Computed values

With PBE+U, we obtain for CsTlCoO$_{2}$ in Cccm a largest local spin magnetic moment μ$_{spin}$ of 2.600 μ_B.
Calculations on La$_{3}$FeAl$_{2}$O$_{9}$ in P4/mmm (+3% [001] uniaxial strain) with PBE (remark: doubtful) yield a largest local spin magnetic moment μ$_{spin}$ of 3.020 μ_B and a strain energy E$_{s}$ of 4.785 meV per atom.
With PBE, we obtain for V$_{6}$Ag$_{6}$Zn in R$\bar{3}$m a largest local spin magnetic moment μ$_{spin}$ of 2.450 μ_B.
Calculations on CrSiTe3 in R-3 with LDA yield a largest local spin magnetic moment μ$_{spin}$ of 2.824 μ_B. Measurements on it find an ordered moment of 2.8 μB (rhombohedral van der Waals layered, single crystal, for Cr, 2 K, isothermal magnetization).
With r2SCAN, we obtain for CaFeGeO$_{4}$ in Pnma a largest local spin magnetic moment μ$_{spin}$ of 3.650 μ_B.
Calculations on AuCrS2 (gold chromium sulfide) in R-3m with PBEsol+U yield a largest local spin magnetic moment μ$_{spin}$ of 2.920 μ_B.
With optB86b-vdW, we obtain for PbVO3 in P4mm (spins alternating (100) planes) a largest local spin magnetic moment μ$_{spin}$ of 0.878 μ_B.
Calculations on Mn$_{2}$HfSnO$_{6}$ in R3 with PBE yield a largest local spin magnetic moment μ$_{spin}$ of 4.393 μ_B.
Calculations on RbCu2FeF6 in Fm-3m with PBE+U yield a largest local spin magnetic moment μ$_{spin}$ of 4.420 μ_B.
With PBEsol, we obtain for manganese monotelluride in P6$_{3}$/mmc (under biaxial strain of +1.2% in the (0001) plane) a largest local spin magnetic moment μ$_{spin}$ of 3.914 μ_B, a strain energy E$_{s}$ of 1.435 meV per atom and a half-trace of the in-plane stress tensor (compression negative) of 0.938 GPa. In the lab, unstrained MnTe (NiAs type, P63/mmc) shows an ordered moment of 5 μB (for Mn).
With PBE+U, we obtain for PbFeNb$_{2}$O$_{7}$ in Cmc2$_{1}$ a largest local spin magnetic moment μ$_{spin}$ of 3.730 μ_B.
Calculations on Sr$_{2}$TiMnO$_{6}$ in P4/mmm (under biaxial strain of -1.6% in the (001) plane) with PBE (remark: not the ground state) yield a largest local spin magnetic moment μ$_{spin}$ of 2.593 μ_B, a strain energy E$_{s}$ of 6.966 meV per atom and a half-trace of the in-plane stress tensor (compression negative) of -5.843 GPa.
With HSE06, we obtain for Pb$_{2}$ZrRuO$_{6}$ in P4mm a largest local spin magnetic moment μ$_{spin}$ of 1.446 μ_B.
With RPBE, we obtain for BaCaFe$_{2}$O$_{6}$ in P4/mmm (AFM, alternating (001) planes) a largest local spin magnetic moment μ$_{spin}$ of 2.862 μ_B.
With PBE+U, we obtain for Eu12Fe6Au in Im-3 a largest local spin magnetic moment μ$_{spin}$ of 6.830 μ_B.
Calculations on La$_{2}$Mn$_{2}$O$_{7}$ in Fd$\bar{3}$m with PBEsol yield a largest local spin magnetic moment μ$_{spin}$ of 2.474 μ_B, a Poisson's ratio from the Hill-averaged bulk and shear moduli of 0.294, a polycrystalline P-wave velocity of 7.013 km s⁻¹, a polycrystalline shear wave velocity of 3.785 km s⁻¹ and a θ$_{D}$ from the mean sound velocity of 548.8 K.